{"formula": "AgV2Sb3", "sg": "No. 115", "xc": "PBEsol", "B0 [GPa]": 110}
{"formula": "ScSbSe2Te", "case": "sheet, +1% biaxial strain in its plane", "xc": "LDA", "remark": "without LO-TO splitting", "ω_max(Γ) [cm⁻¹]": 254}
{"formula": "InGa5P5As", "sg": "No. 156", "xc": "revPBE", "cell volume per atom [Å^3/atom]": 23.0}
{"formula": "TiCu", "sg": "No. 187", "xc": "SCAN", "remark": "doubtful: it includes the strain energy of another functional's geometry", "formation enthalpy [eV/atom]": 0.12, "measured": "TiCu (P4/nmm): formation enthalpy = -22.2 kJ/mol (powder, calorimetry)"}